At the DFT (PBEsol) level, spinel ZnAl2S4 shows a mean atomic volume of 18 Å³/atom. When it is measured, the volume is 17.88 Å³/atom (diffraction).

At the DFT-LDA level, CoPt (space group Pm-3m, cubic) (remark: without LO-TO splitting) shows a top zone-centre optical mode of 215 cm^-1.